Simulation summary

[r2SCAN meta-GGA] Nb5Ta7 (Cmmm, no. 65): volume = 18.0 Å³/atom
[r2SCAN+rVV10] YSb3Se6 (P21/m, no. 11): volume = 27.8 Å³/atom
[r2SCAN meta-GGA] GdRu2B2 (Fddd): volume = 14.4 Å³/atom
[r2SCAN meta-GGA] NaSmGeO4 (Pnma): volume = 14.5 Å³/atom [observed: NaSmGeO4 (Pna21): volume = 14.31 Å³/atom (diffraction)]
[r2SCAN+rVV10] Al2Zn3Se6 (R3, no. 146): volume = 23.5 Å³/atom
[HSE06 hybrid DFT] AgSbTe (C2/m, no. 12): volume = 29.9 Å³/atom
[r2SCAN meta-GGA] FeB-type CuEu: volume = 24.8 Å³/atom
[r2SCAN+rVV10] BiAg3Te4 (P-1, no. 2): volume = 27.4 Å³/atom
[r2SCAN+U] Ga4Cu3NdO12 (Im-3, no. 204): volume = 9.8 Å³/atom
[r2SCAN+rVV10] AuZn3Cd8Te12 (P1, no. 1): volume = 32.4 Å³/atom
[r2SCAN meta-GGA] Mo3Nb4Ti (Pmmm, no. 47): volume = 16.8 Å³/atom
[r2SCAN meta-GGA] cuprous fluoride (Fm-3m, no. 225): volume = 11.3 Å³/atom